We ran PBE+D3(BJ) on a S$_{\mathrm{I}}$ center (site 4 of 4) in bismuth monoiodide (BiI) (P$\bar{1}$) (substituted fraction x = 1/16) and found that its calculated widest gap near the Fermi level is 0.435 eV and its calculated gap between filled and empty levels is 0.000 eV. Experimentally, BiI (C2/m) has a band gap of 0.12 eV (at 316 K, by angle-resolved photoemission, on a single crystal).
We ran HSE06@PBE on Ga$_{3}$InO$_{6}$ (R3) and found that its calculated widest gap near the Fermi level is 3.763 eV and its calculated gap between filled and empty levels is 3.763 eV. In the lab, In0.5Ga1.5O3 (alloy, monoclinic beta-Ga2O3 type (dominant), C2/m) shows a band gap of 4.55 eV (film).
When Cs2P3 (Fmmm) is calculated with DFT-PBEsol, the calculated widest gap near the Fermi level is 0.709 eV and the calculated gap between filled and empty levels is 0.709 eV.
We ran DFT-PBEsol on a C$_{\mathrm{N}}$ center (site 3 of 4) in In$_{5}$N$_{6}$Sc (R3) (substituted fraction x = 1/12) (remark: doubtful: the moment doesn't fit the electron count, so bands are partly filled on this k-mesh) and found that its calculated widest gap near the Fermi level is 0.278 eV and its calculated gap between filled and empty levels is 0.000 eV.
We ran hybrid DFT (HSE06) on a Va$_{\mathrm{Ge}}^{0}$ center (site 1 of 2) in Ge$_{5}$N$_{8}$Si (I$\bar{4}$) (supercell of 28 atoms) (remark: doubtful) and found that its calculated widest gap near the Fermi level is 1.468 eV.
When a Va$_{\mathrm{N}}^{0}$ center (next to 1 Ge and 2 Hf) in Ge$_{3}$Hf$_{3}$N$_{8}$ (R3) (supercell of 28 atoms) is calculated with DFT-PBE, the calculated widest gap near the Fermi level is 1.109 eV and the calculated gap between filled and empty levels is 0.150 eV.
When alpha-quartz germanium dioxide (P3$_{1}$21) is calculated with DFT (r2SCAN), the calculated widest gap near the Fermi level is 3.681 eV and the calculated gap between filled and empty levels is 3.681 eV. When GeO2 (P3121) is measured, the band gap is 6.6 eV (hexagonal, quartz type).
We ran SCAN on AlAsInP (P3m1) and found that its calculated widest gap near the Fermi level is 1.119 eV and its calculated gap between filled and empty levels is 1.119 eV.
When an Ag$_{\mathrm{Li}}^{0}$ center in AgLiO$_{6}$Ta$_{2}$ (R3) (supercell of 40 atoms) is calculated with DFT-PBEsol, the calculated widest gap near the Fermi level is 1.876 eV and the calculated gap between filled and empty levels is 1.876 eV.
We ran hybrid DFT (HSE06) on a Se$_{\mathrm{P}}$ center (next to 6 Ba and 3 Li) in BaLiP (P$\bar{6}$2m) (doped with 16.7% selenium) (remark: doubtful: the moment doesn't fit the electron count, so bands are partly filled on this k-mesh) and found that its calculated widest gap near the Fermi level is 1.070 eV, its calculated gap between filled and empty levels is 0.000 eV, its net spin moment of the cell is 0.750 μB and its largest spin moment on one atom is 0.042 μB.
We ran HSE06@PBE on an In$_{\mathrm{Ga}}$ center (6-fold site) in inverse spinel magnesium gallate (Imma) (substituted fraction x = 1/8) and found that its calculated widest gap near the Fermi level is 4.160 eV and its calculated gap between filled and empty levels is 4.160 eV.
When F substituting for O in rock-salt BaO (Fm-3m) (1 in 16) is calculated with DFT (r2SCAN) (remark: doubtful: the moment doesn't fit the electron count, so bands are partly filled on this k-mesh), the calculated widest gap near the Fermi level is 2.300 eV and the calculated gap between filled and empty levels is 0.000 eV. Experiment gives undoped BaO (Fm-3m) a band gap of 4.2 eV (single crystal).